Computed values

Crystal & Space group & System & Theory & Computed band gap [eV] & lab value \\
\hline
La2Si3 & Imm2 & - & r²SCAN & 0.00 & - \\
2H-CuYO$_{2}$ & P6$_{3}$/mmc & -1% (0001) biaxial strain & HSE06 & 3.97 & unstrained CuYO2 (phase not stated): optical gap = 3.5 eV \\
C14 MoBe$_{2}$ & P6$_{3}$/mmc & - & LDA & 0.00 & - \\
ilmenite-type ZnTiO3 & R-3 & - & HSE06 & 4.76 & band gap = 3.06 eV \\
ordered Zn$_{0.5}$Cd$_{0.5}$Se & P4/mmm & - & HSEsol & 0.00 & Zn0.5Cd0.5Se (alloy, F-43m): band gap = 2.1 eV (experimental value quoted from Adachi's 2009 compilation) \\
PdAuZn10 & C2/m & - & r²SCAN & 0.00 & - \\
TiAg5 & P4/mmm & on the lattice of HfAg5 & HSE06 & 0.00 & - \\
ordered Ga$_{0.2}$Al$_{0.8}$Sb$_{0.6}$As$_{0.4}$ & R3m & - & HSE06 & 0.61 & - \\
RbYS2 & P63/mmc & - & r2SCAN50+SOC & 5.81 & RbYS2 (R-3m): band gap = 4.04 eV (doped, band edge in photoluminescence excitation) \\
AlLaTe$_{2}$ & Pm & -2.4% axial strain in the [001] direction & GW (G0W0 from r2SCAN) & 0.76 & - \\
Mg5In & P-62m & - & HSE06 & 0.00 & - \\
AlB2-type TiB$_{2}$ & P6/mmm & - & N12 & 0.00 & band gap = 0 eV (a metal, no gap) \\
Mo2SnP & Pmn21 & on the lattice of Mo2AsP & LDA & 0.00 & - \\
GaCu$_{5}$ & Cmmm & +2% equibiaxial strain in (001), other strain components zero & HSE06 & 0.00 & - \\
ordered HfSe$_{2}$I$_{0.5}$Br$_{1.5}$ & P1 & - & BEEF-vdW & 1.44 & - \\
ordered Mg$_{2}$Si$_{0.5}$Ge$_{0.5}$O$_{4}$ & F$\bar{4}$3m & - & HSE06 & 5.94 & - \\
ordered NaMgSb$_{0.5}$P$_{0.5}$ & P4/nmm & (2,2) superlattice & r²SCAN & 1.54 & - \\
GaB$_{2}$P$_{3}$ & P3m1 & - & HSE12 & 0.93 & - \\
Ag$_{7}$Ir & Fm$\bar{3}$m & +1.5% (001) biaxial strain & HSE06 & 0.00 & - \\
Bi$_{3}$Mg$_{4}$Cs & P4/mmm & - & HSE06 & 1.14 & - \\
AlN & - & - & LDA & 4.27 & band gap = 6.2 eV (wurtzite, 298 K) \\
hafnon (HfSiO$_{4}$) & - & +3% equibiaxial strain in (001), other strain components zero & HSE06 & 6.80 & unstrained HfSiO4 (amorphous): band gap = 6.0 eV \\
TaVCB & P$\bar{6}$m2 & in the VTaCN lattice & HSE06 & 0.00 & - \\
SrMgPCl & P3m1 & - & HSE06 & 2.85 & - \\